Calculated properties

TaNb7As3P5 (C2); r²SCAN; lattice constant a 10.68 angstrom; length of lattice vector b 11.56 angstrom; unit cell dimension c 4.785 angstrom
Hf2NiCu3Ga2 (#156), (11-20) surface plane, 8.2 Å thick film; MACE-MPA-0 (machine-learned potential); surface energy σ 1.6 J m-2
GeSi3 (#115), Sn dopant on a Si site (site 3 of 4), 1/24 substitution; HSE; calculated largest energy gap near the Fermi level 1.034 eV; calculated gap between the highest occupied and lowest unoccupied levels 1.034 eV
TiS3 (P21/m), Sc substituting for Ti, 1 in 8; r2SCAN+D3(BJ); substitution energy E_sub -0.1 eV
YSc4AlN6 (#12), (100) surface plane, 14.2 Å thick film; LDA; E_vac − EF 3.4 eV
Co6BGe2 (#189), neutral B-on-Ge antisite defect, 27-atom cell, chemical potentials of the pure elements; r2SCAN+rVV10 (remark: doubtful: it includes the strain energy of another functional's geometry); formation enthalpy 0.2 eV
Ba3TiSn2O9 (#164), Lu dopant on a Ba site (site 1 of 2), 1/6 substitution; HSE; calculated largest energy gap near the Fermi level 3.779 eV; calculated gap between the highest occupied and lowest unoccupied levels 0.000 eV
TaMn2S6, As dopant on a S site (next to 2 Mn and 1 Ta) in a sheet, 1/18 substitution; r²SCAN (remark: doubtful: the result may have an error that comes from the set-up or the analysis); E_vac − EF 5.4 eV
In3Al2N2P3 (Imm2); PET-OMAD-S (machine-learned potential); bulk modulus B 95 GPa
Nb3PtS8 (P-3m1); r2SCAN+D3(BJ) (remark: doubtful: the cell and its end members may not have kept one structure); PtS2–NbS2 mixing energy (P-3m1 endmembers as reference) 106.5 meV per atom
RhIn4 (#123); HSE; calculated VBM–CBM gap 0.0 eV
Ni2AuGa (#51), (001) surface plane, 12.3 Å thick film; r²SCAN; ⟨dNN⟩ 2.479 angstrom; film thickness measured between the outermost atomic centers 12.28 angstrom; smallest interatomic separation 2.404 angstrom
B1 InN; HSE; calculated largest energy gap near the Fermi level 1.109 eV; calculated gap between the highest occupied and lowest unoccupied levels 1.109 eV [expt.: InN (P63mc): band gap 0.7 eV (photoluminescence)]
Ga6N2P3As (#156); HSE12; calculated gap between the highest occupied and lowest unoccupied levels 0.000 eV
orthorhombic SrZrO3 (#62), In dopant on a Zr site, 1/8 substitution; r²SCAN; substitution energy E_sub 8.1 eV
Zn2Mo3O8 (P63mc), Au substituting for Mo, 1 in 6; GGA-PBEsol (remark: doubtful: this method may have relaxed the cell to another structure than the given one); density of states N(E) averaged over approximately EF ± 0.4 eV 0.167 states/eV per atom
Cs2ZrCl4Br2 (C2/m), (001) surface, 12.2 Å film; HSE; surface energy σ 0.0 J m-2
RhTaO4 (#13), (001) surface plane, 5.1 Å thick film; HSE12s; ionization potential 7.2 eV
Cd2Zn3Se5 (R3m), (11-20) surface, 6.1 Å film; HSE; calculated VBM–CBM gap 2.6 eV
ZrNiCuAl (#216); mTASK; density of states N(E) averaged over approximately EF ± 0.2 eV 0.380 states/eV per atom; average electron speed at the Fermi level 4.346 10⁵ m/s
Si2Sb2Te3S3 (#1); rev-vdW-DF2; CBM effective mass 0.19 m_e
Ge2SbTe4 (#12); PET-OMat-S (machine-learned potential); bulk modulus B 28 GPa
HfZrCu6 (#148); r²SCAN; E_form -0.1 eV atom⁻¹
Au5In2 (C2/c); HSE; calculated VBM–CBM gap 0.0 eV